Simulation summary

(11$\bar{2}$0) trigonal In$_2$NP surface (P3m1), d$_{slab}$ = 5.8 Å by WC => CBM depth below vacuum 4.51 eV
HfTiO4 (Pc), (010) surface, 14.2 Å film by HSE06 => CBM depth below vacuum 4.27 eV
lead selenide, (001) surface slab, slab thickness of about 9 Å by MS2 => CBM depth below vacuum 3.66 eV
3R-tungsten disulfide (R3m), 2D sheet, thickness of 3 layers by PBE (remark: doubtful) => CBM depth below vacuum 4.00 eV
(100) monoclinic barium carbonate surface (C2/m), d$_{slab}$ = 6.7 Å by PBE => CBM depth below vacuum 1.48 eV
(11$\bar{2}$0) rhombohedral InGaAsSb surface (R3m), d$_{slab}$ = 6.4 Å by WC => CBM depth below vacuum 4.66 eV
(010) monoclinic Al$_5$InAs$_6$ surface (Cm), d$_{slab}$ = 18.3 Å by PBEsol => CBM depth below vacuum 4.41 eV
(001) rock-salt magnesium selenide surface, d$_{slab}$ = 13.6 Å by rSCAN => CBM depth below vacuum 3.19 eV
corundum-type In2O3 (R-3c), (0001) surface, 12.3 Å film by PBE+D3(BJ) => CBM depth below vacuum 4.82 eV; vs lab value: In2O3 (Ia-3): electron affinity = 4.5 eV
monoclinic ordered Hf$_{0.5}$Zr$_{0.5}$Se$_2$ (C2/m), 2D sheet, 1-layer by PBE0@PBE => CBM depth below vacuum 4.43 eV
(010) monoclinic MgCd$_2$HgSe$_4$ surface (Cm), d$_{slab}$ = 6.4 Å by HSE06@PBE => CBM depth below vacuum 3.89 eV
(100) tetragonal hafnium oxide surface (P4$_2$/nmc), d$_{slab}$ = 7.1 Å by PBEsol => CBM depth below vacuum 2.05 eV; vs lab value: HfO2 (phase not stated): electron affinity = 2.7 eV
monoclinic ordered In$_{0.5}$Ga$_{0.5}$Se (Pm), 2D sheet, thickness of 2 layers by LDA => CBM depth below vacuum 4.59 eV
molybdenum diselenide, vanadium dopant on a Mo site in a sheet, x_V = 14.3% by SCAN => CBM depth below vacuum 5.37 eV
(110) monoclinic ordered Sn$_{0.25}$Si$_{0.75}$ surface (C2/m), slab thickness 3.9 Å, H-passivated by PBEsol => CBM depth below vacuum 2.84 eV
GaAl2P3 (I-4m2), (100) surface, 3.9 Å film by PBE => CBM depth below vacuum 3.67 eV
(11$\bar{2}$0) rhombohedral ordered Sc$_{0.5}$In$_{0.5}$N surface (R$\bar{3}$m), d$_{slab}$ = 6.5 Å by PBE => CBM depth below vacuum 3.69 eV
trigonal MoSeTe (P$\bar{3}$m1), 2D sheet, 1-layer by PBEsol (remark: doubtful) => CBM depth below vacuum 3.58 eV
InAlO3 (R3c), (11-20) surface, 5.2 Å film by PBE+D3 => CBM depth below vacuum 4.87 eV
monoclinic ordered Mo$_{0.5}$W$_{0.5}$Se$_2$ (C2/m), 2D sheet, thickness of 2 layers by rev-vdW-DF2 => CBM depth below vacuum 3.88 eV
monoclinic ZrO2 (P21/c), (001) surface, 5.3 Å film by PBE (remark: doubtful: the cells may differ in a second way, such as a distortion that only some of them made, so their differences needn't come from the stated change) => CBM depth below vacuum 3.10 eV; vs lab value: ZrO2 (phase not stated): electron affinity = 2.4 eV
(0001) ilmenite zinc metastannate surface, d$_{slab}$ = 9.4 Å by PBE+D3 => CBM depth below vacuum 4.53 eV
(100) orthorhombic ordered Ga$_{0.8}$Al$_{0.2}$As surface (Imm2), d$_{slab}$ = 6.0 Å by PBEsol => CBM depth below vacuum 4.91 eV
(100) monoclinic gallium oxide surface, d$_{slab}$ = 11.9 Å by PBEsol => CBM depth below vacuum 4.82 eV; vs lab value: electron affinity = 4 eV (single crystal, (100) face, photoemission spectroscopy)